We ran LDA on the monoclinic TiGeSi(001) surface (space group P2/c, #13) (film 9.1 angstroms in thickness) and found that its work function is 4.78 eV. We ran PBEsol on Pt2Sn3 (space group P63/mmc) and found that its lattice constant a is 4.356 Å and its lattice constant c is 13.00 Å. Experimentally, it has a = 4.34, c = 12.96 Å (D5_b (Pt2Sn3 type)). When the tetragonal thallium indium selenide(101) surface (space group I4/mcm, #140) (film 5.2 angstroms in thickness) is calculated with LDA, the electron affinity is 3.37 eV. When rhombohedral HfZrCN (space group R3m, #160) is calculated with LDA, the lattice constant a is 3.223 Å and the lattice constant c is 15.80 Å. We ran PBE on rhombohedral HfNbCN (space group R3m, #160) and found that its density of states within about 0.4 eV of the Fermi level is 0.318 states/eV per atom. We ran r2SCAN on the (110) surface of VFe (space group Pm-3m) (6.0 Å film) (remark: doubtful) and found that its density of states within about 0.2 eV of the Fermi level is 0.843 states/eV per atom, its spin polarisation near the Fermi level is -29.77 % and its largest spin moment on one atom is 2.201 μB. We ran PBE+D3(BJ) on a freestanding sheet of trigonal MoSTe (space group P-3m1, #164) (1L) (remark: doubtful) and found that its ionization energy is 4.43 eV. When substitutional Zr on the Al site (Zr_Al) (site 1 of 3) in rhombohedral ordered In0.5Al1.5O3 (space group R3, #146) (1 of 12 replaced) is calculated with PBE (remark: doubtful), the net spin moment of the cell is 0.399 μB and the largest spin moment on one atom is 0.013 μB. We ran BLYP on substitutional Ti on the Al site (Ti_Al) (next to 1 Ag and 11 Al) in monoclinic AgAl5 (space group P2/m, #10) (1 of 30 replaced) and found that its density of states within about 0.4 eV of the Fermi level is 0.391 states/eV per atom. When the (110) surface of Ta (space group Im-3m) (11.6 Å film) is calculated with PBEsol, the work function is 4.85 eV. Experiment gives it a work function of 4.82 eV (bcc, single crystal, (110) face). We ran PBEsol on neutral antisite Cl on the S sublattice (Cl_S) in cubic Na6S2O8FCl (space group Fm-3m, #225) (36-atom supercell, referenced to the pure elements) and found that its formation energy is 9.48 eV. We ran PBEsol on the (111) surface of vacancy-ordered double perovskite Rb2WCl6 (space group Fm-3m) (22.7 Å film) and found that its surface energy is 0.08 J/m2. We ran LDA on a (100) slab of white tin (elemental tin) (film 14.8 angstroms in thickness) and found that its density of states within about 0.2 eV of the Fermi level is 0.582 states/eV per atom. When In5GaAs4N2 (space group P1) is calculated with LDA, the energy of mixing from In5GaAs6 and In5GaN6 in the Cm structure is 77.88 meV/atom. When zinc-blende InAs (space group F-43m) is calculated with PBE, the bulk modulus is 49 GPa. Experimentally, it has a bulk modulus of 58.4 GPa. We ran HSE06 on a sheet of ZrSnS4 (space group P2/m) (1 layer) and found that its electron affinity is 6.06 eV. We ran PBEsol on the trigonal InGaAlP3(11-20) surface (space group P3m1, #156) (film 4.0 angstroms in thickness) and found that its mean distance to the nearest neighbour is 2.329 Å, its distance between the film's outermost nuclei is 2.685 Å and its shortest distance between two atoms is 2.284 Å. We ran PBEsol on rhombohedral BaPtZnGa (space group R3m, #160) (remark: doubtful) and found that its density of states within about 0.4 eV of the Fermi level is 0.498 states/eV per atom. When ZrGeSi (space group Fdd2) is calculated with PBE, the volume is 17.5 Å³/atom. We ran SevenNet-l3i5 (machine-learned potential) on Co (space group Fm-3m) and found that its volume is 10.9 Å³/atom. Experiment gives Co (Fm-3m) a volume of 11.13 Å³/atom (diffraction). We ran r2SCAN on the orthorhombic strontium hafnium oxide(001) surface (space group Pnma, #62) (film 5.7 angstroms in thickness) and found that its mean distance to the nearest neighbour is 2.073 Å, its distance between the film's outermost nuclei is 4.735 Å and its shortest distance between two atoms is 1.933 Å. When a sheet of MnBi2S2Te2 (space group R3m) (1 layer) is calculated with LDA (remark: doubtful), the electron affinity is 3.84 eV. When the (110) surface of V (space group Im-3m) (4.2 Å film) is calculated with vdW-DF-C09, the work function is 4.29 eV. Experimentally, V (Im-3m) has a work function of 4.1 eV (value at 0 K). When a sheet of Ga6Se5S is calculated with PBEsol (remark: doubtful), the electron affinity is 3.80 eV. We ran PBEsol on orthorhombic Pt5NiSi3 (space group Amm2, #38) and found that its lowest optical phonon at the zone centre (negative if imaginary) is 49.88 cm⁻¹. When the orthorhombic ordered ZnS0.5Se0.5(010) surface (space group Pmc21, #26) (film 13.7 angstroms in thickness) is calculated with PBE, the surface energy is 0.30 J/m2. When CsInMoWO8 (space group P3m1) is calculated with PBE, the lattice constant a is 5.945 Å and the lattice constant c is 8.456 Å. We ran WC on a neutral O vacancy (V_O) (site 1 of 4) in orthorhombic SrCaC2O6 (space group Pmc21, #26) (40-atom supercell, referenced to the pure elements) and found that its formation energy is 4.78 eV. When a (100) slab of tetragonal AlVO4 (aluminium orthovanadate) (space group I-4m2, #119) (film 7.4 angstroms in thickness) is calculated with HSE06, the calculated smallest direct gap is 2.864 eV. When substitutional Te on the Sb site (Te_Sb) in cubic Hf4CoIr3Sb4 (space group P-43m, #215) (1 of 8 replaced) is calculated with rev-vdW-DF2, the calculated widest gap near the Fermi level is 0.917 eV and the calculated gap between filled and empty levels is 0.000 eV. When the orthorhombic NiAl2(001) surface (space group Immm, #71) (film 16.0 angstroms in thickness) is calculated with LDA, the density of states within about 0.2 eV of the Fermi level is 0.454 states/eV per atom. We ran PBEsol on monoclinic AlGaO3 (space group C2/m) and found that its mean electronic relative permittivity is 3.593 and its long-wavelength refractive index (mean over directions) is 1.896.